Computed values

Formula; Space group; Case; expt.; Theory; Volume [A^3/atom]
ScCu3O6; Cmmm; -0.5% uniaxial strain along [010]; -; SevenNet-0 (machine-learned potential); 10
ThSi2-type BaGe2; -; -; volume 27.76 Å³/atom (diffraction); HSEsol; 27
Pd6SbTe2; I4mm; -1% biaxial strain in the (001) plane; -; HSE06; 19
Al; R-3m; -; Al (Fm-3m): volume 16.41 Å³/atom (diffraction); BEEF-vdW; 16
hexagonal Li3Bi; P6_3/mmc; -; -; r2SCAN; 21
hexagonal SnSTe; P-6m2; -; -; rev-vdW-DF2; 26
orthorhombic ScZr2Cu3Al3; Amm2; -; -; PET-MAD-S 1.6 (machine-learned potential); 17
rhombohedral Ti2CuAl2; R3m; +1% strain applied along the [0001] axis; -; PET-OMAD-S (machine-learned potential); 15
monoclinic HfZr2VTe8; C2/m; -; -; r²SCAN+rVV10; 30
monoclinic ordered Cu2HfTe2.5S0.5; Cm; -; -; r2SCAN; 24
Cs2Cu2ZrTe4; P1; -; -; PET-OMAD-S (machine-learned potential); 33
rhombohedral Sr2IrGe; R3m; -; -; LDA; 30
rhombohedral ordered Rb0.75K0.25InBiH; R3m; -; -; HSE06; 32
orthorhombic SrCaPb; Pnma; -; volume 35.84 Å³/atom (diffraction); PET-OMat-S (machine-learned potential); 36
hexagonal Ta4SnC2As; P-6m2; biaxial ε∥ = +1.6%, (0001) plane; -; PBEsol; 15
TiMo2S2Se4; P3m1; at 0.5 GPa; -; rVV10; 20